Simulation summary

crystal  symmetry  case  method  result  experiment
ordered RbNa₂SbSe₃.₈₇₅S₀.₁₂₅  Cm  -  HSEsol  computed band gap with spin-orbit coupling 2.52 eV; density 3.74 g/cm³; energy above competing phases 0 meV/atom  -
lithium manganese oxide Li₂Mn₃O₇  P-1  -  r2SCAN  largest atomic moment 2.43 μB; magnetisation 0.00 T; lead of parallel spins over the best other order -7 meV per magnetic atom  -
(011)-oriented intermetallic LaPd₆Cu₆ surface  Immm  -  RPA, on RPBE's structures  adsorption energy of H in the RPA -0.34 eV; adsorption energy of CO in the RPA -0.99 eV; adsorption energy of H less that of CO in the RPA 0.65 eV  -
Al4 As3 N1  P-43m  -  r2SCAN  shear modulus 56 GPa; Young's modulus 140 GPa  -
tetradymite Bi₁₄Te₁₃S₈  R-3  -  HSE06+D3  computed least direct gap 0.59 eV; computed band gap with spin-orbit coupling 0.36 eV; density 7.76 g/cm³; energy above competing phases 21 meV/atom  -
titanium niobium tin carbide TiNb₃Sn₂C₂  P3m1  point defect Nᵢ  r2SCAN  binding energy of one added N atom -0.33 eV; volume that one added N atom takes up 12.1 Å³; change of the cell's net moment with one N atom added 0.00 μB  -
Cd1 Cu2 Ge1 Se2 Te2  C2  -  HSE06 with spin-orbit coupling  excess of the least direct gap over the band gap by HSE06 with spin-orbit coupling 0.00 eV; narrowing of HSE06's band gap by spin-orbit coupling 0.13 eV  -
Ba1 O6 Te2  Cmcm  face: (0 1 0)  a search for surface states (r2SCAN)  computed gap at the face 2.47 eV  -
Ge3 Se4  C2/m  -  r2SCAN+rVV10  net moment 0.0 μB per atom  -
GeSi7  P-43m  (110) surface  band alignment in G0W0 (on r2SCAN's bands)  ionisation energy by G0W0 5.86 eV; electron affinity by G0W0 4.75 eV  -
orthorhombic La₂TiO₅  -  -  HSE06  volume 15 Å³ per atom  volume 15.47 Å³/atom (diffraction)
lanthanum uranium oxide La₃U₂O₁₀  C2/m  -  HSE06  computed least direct gap 2.59 eV; density 8.30 g/cm³; energy above competing phases 20 meV/atom  -